First-principles data

We ran r²SCAN on La₃AuIn₂Se₈ (space group I4̄2d) and found that its E_form is -1.46 eV atom⁻¹. When ZrSnGe₂Se₆ (space group P312) is calculated with r2SCAN+rVV10, the E_form is -0.67 eV atom⁻¹. We ran r2SCAN+U on ZrWO₅ (space group P4/n) and found that its E_form is -2.76 eV atom⁻¹. When CoPt₂ (space group Cmcm) is calculated with r²SCAN, the E_form is -0.10 eV atom⁻¹. When Ta₂V₄O₉ (space group P3c1) is calculated with r2SCANh, the E_form is -2.84 eV atom⁻¹. When TlBa₆Ag₃Te₁₄ (space group P6₃/mcm) is calculated with r2SCAN+rVV10, the E_form is -1.15 eV atom⁻¹. When K2(NO3)(N3) (space group Pmn21) is calculated with r2SCAN+rVV10, the E_form is -0.73 eV atom⁻¹. We ran r²SCAN on NaCdBS₃ (space group Cc) and found that its E_form is -0.85 eV atom⁻¹. When InAlO₃ (space group R3c) is calculated with r²SCAN, the E_form is -2.53 eV atom⁻¹. When barium zinc fluoride (space group Cmc2₁) is calculated with r²SCAN, the E_form is -3.41 eV atom⁻¹. We ran r²SCAN on Ti₂Rh₆B (space group Fm3̄m) and found that its E_form is -0.73 eV atom⁻¹. We ran GGA-PBEsol on Ti3WC4 (space group C2/m) and found that its E_form is -0.76 eV atom⁻¹. We ran r²SCAN on ZnB₃As₃Se (space group R3m) and found that its E_form is 0.06 eV atom⁻¹. When MgAgP (space group F4̄3m) is calculated with r²SCAN, the E_form is -0.20 eV atom⁻¹. We ran r²SCAN on Mg₂Rh₂B (space group Cmce) and found that its E_form is -0.55 eV atom⁻¹. We ran r²SCAN on Zr₅Pb₃ (space group P6₃/mcm) and found that its E_form is -0.38 eV atom⁻¹. In experiments on it, the formation enthalpy is -404.8 kJ/mol (high-temperature direct synthesis calorimetry).